Computed values

1. Ba8Bi2O11(-212) surface in #2: r2SCAN (remark: on (−212), nearest to Ba and O) H2 dissociation barrier relative to the adsorbed molecule at the r2SCAN level 0.02 eV, DFT-r2SCAN transition-state energy for bond cleavage in H2 -0.08 eV
2. HgXe35 in #187: rev-vdW-DF2 magnetic moment per atom 0.00 Bohr magnetons per atom
3. GeSClF in Pna21: HSE06 heat of formation -1.25 eV per atom
4. CrHf2N4 in #160: r2SCAN (remark: the magnetic order is undecided) magnetic moment per atom 0.25 Bohr magnetons per atom
5. Al2(NH)(NH2)N in #4: r2SCAN crystallographic density Dx 2.28 g/cm3, energy relative to competing phases 32 meV atom⁻¹, cohesive energy 4.52 eV per atom
6. Sr2NdN2Cl in P-3m1: vdW-DF-cx (remark: 4f moments left out) magnetic moment per atom 0.00 Bohr magnetons per atom
7. Nb4MnAlSi2 in #140: r2SCAN calculated bandgap energy 0.00 eV
8. MoGaAl in #109: HSE06 calculated bandgap energy 0.00 eV
9. KMgBi in #129: HSE06 calculated bandgap energy 0.98 eV [experimental value: band gap = 0.02 eV (single crystal, 5.2 K, scanning tunnelling spectroscopy)]
10. Ir32ZnAl31 in #160: r2SCAN heat of formation -0.97 eV per atom
11. β-aluminium telluride: r²SCAN+rVV10 heat of formation -0.52 eV per atom [experimental value: Al2Te3 (phase not stated): formation enthalpy = -78 kcal/mol (298 K, combustion microbomb calorimetry)]
12. NaBaHfSbO6 in #11: HSE06 heat of formation -2.53 eV per atom
13. K4MgWN4 in #23: r2SCAN heat of formation -0.54 eV per atom
14. KTaW2Te3 in #11: r²SCAN+rVV10 bulk elastic modulus 34 GPa
15. half-Heusler ScNiSb in #216: r²SCAN+rVV10 cell volume per atom 18.5 Å3/atom
16. RaPd2Sn in #59: r2SCAN crystallographic density Dx 8.55 g/cm3, energy relative to competing phases -52 meV atom⁻¹, cohesive energy 3.93 eV per atom, DOS(EF) 0.55 per eV per atom
17. VCr2C in Cmcm: r2SCAN Wulff shape elongation 1.01, flatness of the crystal's equilibrium form 1.1, percentage of total facet area from the dominant form in the equilibrium morphology 21 %, weighted surface energy γ̄ (Wulff shape) 3.28 J/m², formation energy at a particle size of 5 nm 0.147 eV per atom, degree of sphericity of the equilibrium crystal habit 0.96
18. chalcopyrite MgSiAs2 in I-42d: r2SCAN cell volume per atom 23.3 Å3/atom
19. Y2AlSi in #11: PBEsol crystallographic density Dx 4.24 g/cm3, energy relative to competing phases 1 meV atom⁻¹, DOS(EF) 0.73 per eV per atom
20. Y3NpGe3 in R3c: r2SCAN (remark: the magnetic order is undecided) maximum local magnetic moment 3.68 Bohr magnetons, magnetization 0.27 T, magnitude of the spin polarization at the Fermi level 67 %, min(E_non-FM) − EFM 3.7 meV per magnetic atom
21. PdZn in Pnma: r2SCAN cell volume per atom 14.2 Å3/atom [experimental value: PdZn (P4/mmm): volume = 14.06 Å³/atom (diffraction)]
22. lead(IV) oxide (PbO2) in #6: r2SCAN cell volume per atom 16.0 Å3/atom [experimental value: PbO2 (P42/mnm): volume = 13.88 Å³/atom (diffraction)]
23. gallium monoxide (GaO) in #61: r2SCAN crystallographic density Dx 4.94 g/cm3, energy relative to competing phases -31 meV atom⁻¹, cohesive energy 4.57 eV per atom
24. Tl(SO4)F in C2/c: HSE06 calculated Eg^dir 3.61 eV